DFT results

Formula  Symmetry  Case  Functional  Remark  Result  lab value
LiTa8  #139  -  DFT (PBEsol)  -  DOS within ~0.2 eV of EF 1.065 states/eV per atom  -
Ru2Te3  #148  -  DFT (r2SCAN)  -  DOS within ~0.2 eV of EF 0.726 states/eV per atom  -
Li5MnPt6  #71  -  SevenNet-0 (machine-learned potential)  not the ground state  formation energy per atom -0.55 eV per atom  -
Hf5MoNi4  #123  -  hybrid DFT (HSE06)  -  formation energy per atom -0.28 eV per atom  -
Cs2Li2NiPdSe4  Pmm2  -  r2SCAN+rVV10  -  average volume per atom 28.8 Å^3/atom  -
NbS4Sn  #10  -  r2SCAN+D3(BJ)  -  DOS within ~0.2 eV of EF 0.453 states/eV per atom  -
KYCoCl6  P312  -  PBEsol+SOC  -  total magnetic moment per atom 0.33 μ_B/atom  -
CrHfIr2  #10  -  DFT (PBEsol)  -  formation energy per atom -0.47 eV per atom  -
PtAu2InBi  P3m1  -  DFT (PBEsol)  -  DOS within ~0.2 eV of EF 0.447 states/eV per atom  -
AgTe4W2  #156  at the lattice parameters of Nb2AgTe4  DFT-LDA  -  DOS within ~0.2 eV of EF 0.552 states/eV per atom  -
Al4Ru3  #166  -  SevenNet-l3i5 (machine-learned potential)  -  formation energy per atom -0.57 eV per atom  -
FeB-type hafnium monosilicide  -  -  DFT-LDA  -  average volume per atom 16.4 Å^3/atom  volume = 16.97 Å³/atom (diffraction)